compound & space group & case & functional & remark & top zone-centre optical mode [1/cm] & experiment \\
\hline
WSiC$_{2}$ & Pm, #6 & - & PET-OMAD-S (machine-learned potential) & without LO-TO splitting & 874 & - \\
wurtzite MgO & - & uniaxial strain ∥ [1$\bar{1}$00]: -0.8% & PBEsol & without LO-TO splitting & 528 & unstrained MgO (rocksalt, Fm-3m): highest zone-centre phonon 396 cm⁻¹ (single crystal, 300 K, infrared spectroscopic ellipsometry) \\
ordered In$_{0.8}$Al$_{0.2}$Sb & R3m, #160 & - & PET-MAD-S 1.6 (machine-learned potential) & without LO-TO splitting & 308 & - \\
TiGeC2 & P63mc & -0.8% biaxial strain in the (0001) plane & PET-OMat-S+D3(BJ) (machine-learned potential) & without LO-TO splitting & 748 & - \\
Ga$_{2}$CS & P3m1, #156 & keeping the Al$_{2}$CS lattice & LDA & without LO-TO splitting & 654 & - \\
Cd2Bi & P6/mmm & - & LDA & without LO-TO splitting & 139 & - \\
WSiO$_{4}$ & I$\bar{4}$m2, #119 & - & MACE-MPA-0 (machine-learned potential) & without LO-TO splitting & 737 & - \\
TiSi$_{2}$ & Immm, #71 & - & PBE & without LO-TO splitting & 303 & - \\
rock-salt ScSe & Fm$\bar{3}$m, #225 & - & LDA+SOC & without LO-TO splitting & 257 & - \\
TiTaRu2 & P2/m & - & PET-OMat-S (machine-learned potential) & without LO-TO splitting & 262 & - \\
B2 ScRu & Pm-3m & +3% biaxial strain in the (111) plane & PET-OMAD-S (machine-learned potential) & without LO-TO splitting & 224 & - \\
HfTi$_{3}$C$_{3}$N & R3m, #160 & - & PET-OMat-S (machine-learned potential) & without LO-TO splitting & 691 & - \\